compound & space group & system & observed & functional & remark & result \\
\hline
Na$_{8}$IrPtO$_{8}$ & No. 83 & +2.4% uniaxial strain along [110] & - & PET-OMAD-S (machine-learned potential) & - & volume 13.4 Å^3/atom \\
GeSi3 & P-4m2 & +1.2% biaxial strain in the (100) plane & - & PET-OMAD-S (machine-learned potential) & - & volume 21.0 Å^3/atom \\
MgCrPBr & No. 25 & - & - & LDA (VWN) & - & magnetic moment per atom 1.00 Bohr magnetons per atom \\
SnGeO4 & P21/c & - & - & GW (G₀W₀@PBE) & - & theoretical energy gap 1.95 eV \\
elemental silicon-XII & - & - & Si (Fd-3m): highest zone-centre phonon = 523 cm⁻¹ (298 K, Raman scattering) & PBEsol & without LO-TO splitting & maximum zone-center phonon frequency (no LO-TO splitting) 483 cm^-1 \\
ScZr$_{3}$Si$_{4}$ & No. 44 & +1% biaxial strain in the (001) plane & - & PBE & - & theoretical energy gap 0.00 eV \\
Sc$_{2}$AlN$_{3}$ & No. 12 & -1.5% uniaxial strain along [100] & - & PBEsol & - & cell parameter a 15.71 Å; lattice parameter b 3.079 Å; cell length c 5.367 Å; calculated density 4.294 g/cm³; mean distance to the closest neighbouring atom 2.123 Å; shortest N–X distance (X in the first shell) 2.076 Å \\
InSc2AlN4 & P-4m2 & - & - & LDA & - & formation energy per atom -1.42 eV atom⁻¹ \\
YNi$_{2}$P$_{2}$ & No. 139 & - & a = 3.859, c = 9.332 Å (powder) & PBEsol & - & calculated density 6.530 g/cm³; mean distance to the closest neighbouring atom 2.386 Å; cell parameter a 3.829 Å; cell length c 9.305 Å; mean distance between the yttrium site and the 16 closest atoms 2.977 Å \\
Cs4BiVCl12 & R-3m & - & - & r2SCAN & doubtful: it includes the strain energy of another functional's geometry & formation energy per atom -1.74 eV atom⁻¹ \\
PbHgSeTe & No. 160 & - & - & MACE-MPA-0+D3(BJ) (machine-learned potential) & - & formation energy per atom -0.07 eV atom⁻¹ \\
Sn$_{2}$GeSiN$_{4}$ & No. 8 & - & - & HSE06@PBE & - & theoretical energy gap 1.18 eV \\
moly disilicide & No. 225 & - & MoSi2 (I4/mmm): volume = 13.42 Å³/atom (diffraction) & PBE & - & volume 16.8 Å^3/atom \\
NbSiC2 & R3m & - & - & PBEsol & - & cell parameter a 3.187 Å; cell length c 16.57 Å; calculated density 4.956 g/cm³; mean distance to the closest neighbouring atom 1.955 Å \\
zirconium orthogermanate & No. 65 & +3% uniaxial strain along [100], other dimensions held & - & mBJ & - & theoretical energy gap 2.73 eV \\
NbW$_{3}$S$_{7}$Se & No. 6 & +2% uniaxial strain along [100] & - & PBE+D3(BJ) & - & volume 18.1 Å^3/atom \\